First-principles data

At the PBEsol level, CoPt4Ni [P4/mmm] (+0.75% uniaxial strain along [100]) shows a volume of 14 Å³ per atom.
According to MACE-MPA-0 (machine-learned potential), gamma-GeTe [Pnma] (remark: doubtful) has a volume of 27 Å³ per atom. Experiment gives GeTe (Fm-3m) a volume of 27.16 Å³/atom (diffraction).
At the MACE-MPA-0 (machine-learned potential) level, Hf2W2N3 [Imm2] shows a volume of 12 Å³ per atom.
At the OFR2 level, RbMoSeO6 [P312] (+2% uniaxial strain along [11-20]) shows a volume of 16 Å³ per atom.
According to PBEsol, CuGaSn [P4/nmm] has a volume of 19 Å³ per atom.
According to PET-OMAD-S (machine-learned potential), Mg2AuAg [P4/mmm] has a volume of 17 Å³ per atom.
At the r2SCAN-L level, MgCdSe2 [Cm] shows a volume of 28 Å³ per atom.
At the PBEsol level, KNbCl6 [R-3] (at 8 GPa) shows a volume of 20 Å³ per atom.
According to r²SCAN, NaNCO [R-3] (under an applied pressure of 4 GPa) has a volume of 15 Å³ per atom.
According to r2SCAN+SOC, Ti2PtAl3 [Cmmm] has a volume of 15 Å³ per atom.
At the r²SCAN level, Zr2SnN [P63/mmc] shows a volume of 17 Å³ per atom.
According to PBEsol, Sc2RuMg2 [I4/mmm] has a volume of 20 Å³ per atom.
At the HSE06 level, Ga5Al2P3Sb4 [R3m] (at 6 GPa) shows a volume of 23 Å³ per atom.
At the PBEsol level, CuAl2-type AgIn2 shows a volume of 22 Å³ per atom. When it is measured, the volume is 22.17 Å³/atom (diffraction).
At the SG4 level, Hg4Se3S [Amm2] (at 4 GPa) shows a volume of 28 Å³ per atom.
According to HSE03, Cu2SiO4 [I-42d] (-0.8% biaxial strain in the (001) plane) has a volume of 11 Å³ per atom.